Relaxed structures from a DFT study of Ti on Al's site in MgAl2O4 (Fd-3m)

They can include metastable forms and reference structures, such as a clean host or a free molecule. Learned potentials proposed many of the starting structures, and made any amorphous part.

A periodic cell (Al23Mg12O48Ti, charge -2, net moment 3 μB), relaxed in DD-RSH-CAM:
84
Lattice="-8.0847 -4.0424 4.0424 -4.0424 4.0424 8.0847 -4.0424 8.0847 -4.0424" pbc="T T T"
Al -3.982 6.114 -1.985
Al -6.074 8.076 -2.013
O -5.949 6.18 -1.92
O -9.946 3.958 -0.154
Al -8.037 4.033 -0.065
O -4.194 6.228 -0.063
O -6.004 7.967 -0.115
Al -1.999 2.025 0.011
O -7.959 5.905 0.043
Al -6.064 6.05 -0.02
O -3.919 1.911 0.115
O -6.13 4.148 0.062
Mg -7.108 1.027 1.001
Mg -11.153 4.963 0.972
Mg -7.107 9.075 1.038
O -7.934 4.101 1.799
O -3.94 0.119 1.904
O -2.141 1.909 1.915
O -6.186 5.925 1.871
Al -8.143 6.005 1.948
O -8.278 7.855 1.946
O -10.137 2.042 1.988
Al -4.042 2.027 2.016
Al -6.058 4.044 1.987
O -10.095 6.122 2.03
Al -10.116 8.032 2.009
Al -10.046 0.071 2.079
O -5.939 2.139 2.127
O -4.147 3.933 2.127
O -8.135 -0.109 2.201
O -12.279 3.958 2.179
Mg -5.059 -1.005 3.046
Mg -9.034 3.17 3.091
Mg -5.139 7.075 3.088
O -8.394 5.786 3.732
O -10.178 7.855 3.847
O -8.177 -1.927 3.948
O -4.155 2.147 3.929
O -5.947 3.943 3.924
O -9.924 -0.108 3.99
Al -4.05 4.056 4.041
Al -10.177 6.005 3.982
Al -8.061 0.008 4.064
O -6.193 0.14 4.137
Al -6.061 2.04 4.052
Al -12.19 4.032 4.088
Ti -7.997 7.903 4.126
O -7.951 1.953 4.174
O -10.326 4.101 4.191
O -12.082 5.905 4.165
O -7.88 10.155 4.244
O -5.882 8.36 4.302
Mg -11.124 1.027 5.017
Mg -7.097 5.167 5.027
Mg -11.087 9.075 5.018
O -7.988 0.14 5.932
O -3.916 4.152 5.949
O -10.253 5.925 5.939
O -6.161 1.908 5.964
O -12.063 4.148 5.995
Al -8.073 2.04 6.064
Al -10.138 4.044 6.066
Al -12.145 6.05 6.061
O -12.24 7.967 6.121
Al -14.138 8.077 6.051
O -9.998 2.139 6.186
O -8.2 3.943 6.178
O -14.045 6.181 6.176
O -5.888 6.172 6.237
O -7.823 8.359 6.242
Mg -9.037 7.075 6.987
Mg -9.079 -1.006 7.066
Mg -5.024 3.019 7.101
O -12.187 6.228 7.931
O -8.196 2.147 7.97
O -9.998 3.933 7.978
Al -10.109 2.027 8.083
Al -8.083 4.056 8.074
Al -14.109 6.114 8.143
O -10.22 0.119 8.184
O -12.01 1.911 8.206
O -6.175 4.152 8.209
O -10.21 1.909 9.984
Al -12.114 2.025 10.126

A periodic cell (Al23Mg12O48Ti, charge -3, net moment 2 μB), relaxed in DD-RSH-CAM:
84
Lattice="-8.0847 -4.0424 4.0424 -4.0424 4.0424 8.0847 -4.0424 8.0847 -4.0424" pbc="T T T"
Al -3.959 6.15 -1.983
Al -6.082 8.075 -2.006
O -5.949 6.192 -1.925
O -3.755 4.393 -1.824
O -9.936 3.968 -0.166
Al -8.01 4.022 -0.092
O -4.198 6.241 -0.061
O -6.016 7.964 -0.115
Al -1.989 2.021 0.022
O -6.104 4.124 0.017
O -7.953 5.893 0.018
Al -6.051 6.028 -0.038
O -3.914 1.908 0.144
Mg -7.116 1.037 0.997
Mg -11.151 4.95 0.973
Mg -7.109 9.072 1.049
O -7.913 4.078 1.757
O -6.175 5.9 1.829
O -3.943 0.116 1.912
O -2.137 1.907 1.924
Al -8.14 5.986 1.917
O -8.28 7.834 1.926
Al -4.044 2.027 2.02
O -10.122 2.113 1.993
Al -6.049 4.036 1.965
O -10.125 6.141 2.008
Al -10.113 8.026 2.007
Al -10.05 0.056 2.084
O -5.938 2.136 2.127
O -4.141 3.932 2.128
O -8.125 -0.101 2.209
O -12.289 3.971 2.186
Mg -5.062 -1.001 3.053
Mg -9.009 3.231 3.11
Mg -5.21 7.047 3.129
O -8.443 5.692 3.653
O -4.153 2.148 3.933
O -5.952 3.945 3.922
O -10.156 7.85 3.85
O -8.152 -1.915 3.976
O -9.918 -0.107 4.002
Al -4.064 4.064 4.044
Al -10.183 5.992 3.995
Al -8.059 0.014 4.068
O -6.193 0.155 4.138
Al -6.066 2.058 4.054
Al -12.208 4.031 4.105
Ti -7.964 7.863 4.128
O -7.954 1.96 4.177
O -10.356 4.082 4.21
O -12.097 5.904 4.163
O -7.88 10.177 4.242
Mg -11.135 1.031 5.007
Mg -7.143 5.28 5.049
Mg -11.072 9.071 5.021
O -7.985 0.151 5.94
O -6.159 1.904 5.967
O -12.108 4.127 6.008
O -3.902 4.146 5.954
O -10.315 5.895 5.951
Al -14.134 8.073 6.043
Al -8.077 2.046 6.068
Al -10.159 4.035 6.078
Al -12.163 6.03 6.065
O -12.243 7.963 6.104
O -10.011 2.128 6.194
O -8.214 3.914 6.188
O -14.049 6.188 6.173
O -5.822 6.139 6.285
Mg -8.96 7.028 6.876
Mg -9.08 -1.002 7.064
Mg -5.031 3.027 7.093
O -12.191 6.232 7.923
O -8.199 2.14 7.983
O -10.006 3.926 7.99
Al -10.113 2.024 8.084
Al -8.087 4.061 8.071
O -10.224 0.118 8.183
O -12.003 1.912 8.213
O -6.175 4.144 8.224
Al -14.106 6.144 8.163
O -13.953 4.368 8.368
O -10.205 1.909 9.99
Al -12.096 2.025 10.143
